First-principles data

| Compound | Symmetry | Case | Method | Remark | Result | experimental value |
|---|---|---|---|---|---|---|
| hexagonal potassium iodate | No. 173 | - | PET-OMat-S (machine-learned potential) | - | atomic volume 25.8 Å^3/atom | KIO3 (P1): volume 17.76 Å³/atom (diffraction) |
| orthorhombic CaRbCsFI3 | No. 44 | - | r²SCAN | without LO-TO splitting | highest Γ-point phonon frequency 344 1/cm | - |
| monoclinic ordered Sn0.5Ge0.5Se2 | No. 5 | - | GGA-PBEsol | - | atomic volume 28.6 Å^3/atom | - |
| tetragonal Rh2LaB2C | No. 139 | - | MACE-MPA-0 (machine-learned potential) | - | min. optical phonon freq. at Γ (imag. as negative) 91.66 1/cm | - |
| Hf2Zr2P | P-3m1 | - | r2SCAN+rVV10 | - | ΔE_f -0.49 eV atom⁻¹ | - |
| rhombohedral GaZnPS | No. 160 | - | LDA | - | ΔE_f -0.63 eV atom⁻¹ | - |
| tetragonal AuCu5As2 | No. 139 | - | r2SCAN0 | doubtful: it includes the strain energy of another functional's geometry | Cu3As–Au3As mixing energy (Pm-3m endmembers as reference) -7.847 meV per atom | - |
| cubic AlIrRuHf | No. 216 | cell parameters taken from TiRuIrAl | HSE06 | without LO-TO splitting | highest Γ-point phonon frequency 341 1/cm | - |